First-principles data

Ca2MgZn16 [#160]; DFT-r2SCAN; V/N: 16.1 Å³/atom
NaPb2MnF11 [#12]; r²SCAN+U; V/N: 15.2 Å³/atom
CuAu7Al2 [I4/mmm]; DFT-r2SCAN; V/N: 17.5 Å³/atom
Sr2CuO2Cl2 [I4/mmm]; r²SCAN+U; V/N: 17.7 Å³/atom [experiment: volume 17.63 Å³/atom (diffraction)]
V4Cr2Zn3C3 [#15]; DFT-r2SCAN; V/N: 11.8 Å³/atom
La4Sn2N [I4/mmm]; DFT-r2SCAN; V/N: 30.4 Å³/atom
Mg3PdIn [#12]; DFT-r2SCAN; V/N: 20.6 Å³/atom
AgAl4 [#87]; DFT-r2SCAN; V/N: 16.4 Å³/atom
RbNaCu2I4 [I222]; r²SCAN+rVV10; V/N: 36.6 Å³/atom
LiTl4Pa3Se8 [R-3m]; r²SCAN+rVV10; V/N: 28.7 Å³/atom
KNa2BiCl6 [#146]; r²SCAN+rVV10; V/N: 28.0 Å³/atom
NbV2Ir [#40]; DFT-r2SCAN; V/N: 14.7 Å³/atom